[PET-OMAD-S (machine-learned potential)] AlInO3 [Cm], biaxially strained by -0.8% in the (010) plane: volume = 11 Å³/atom
[PET-MAD-S 1.6 (machine-learned potential)] AuCu3-type In3Y [Pm-3m]: volume = 25 Å³/atom; vs measured: volume 24.33 Å³/atom (diffraction)
[GGA-PBEsol] AuCr2 [I4/mmm] (remark: doubtful): volume = 13 Å³/atom
[PET-OMat-S (machine-learned potential)] NiTi7Si8 [Cm], at 8 GPa: volume = 14 Å³/atom
[MACE-MPA-0 (machine-learned potential)] NbPb2ScO6 [Pmm2], biaxially strained by -3% in the (010) plane: volume = 14 Å³/atom
[PET-OMat-S (machine-learned potential)] Al4NiPt2Co [I4mm], biaxially strained by +2% in the (001) plane: volume = 14 Å³/atom
[PET-OMat-S (machine-learned potential)] NiPtFeMn [Pmmm], biaxially strained by +0.5% in the (001) plane: volume = 13 Å³/atom
[GGA-PBEsol] CuLiAgS2 [I-4m2]: volume = 16 Å³/atom
[PBE+D3(BJ)] 1T-TiSe2, biaxially strained by -3.6% in the (0001) plane: volume = 19 Å³/atom; vs measured: unstrained TiSe2 (P-3m1): volume 21.60 Å³/atom (diffraction)
[SevenNet-l3i5 (machine-learned potential)] Al4Cd [R-3m], uniaxial [11-20] strain of -1%: volume = 18 Å³/atom
[GGA-PBEsol] antiperovskite InCo3N, ferromagnetic (111) planes stacked antiferromagnetically: volume = 11 Å³/atom
[SevenNet-0 (machine-learned potential)] Au4Hf3 [R-3]: volume = 19 Å³/atom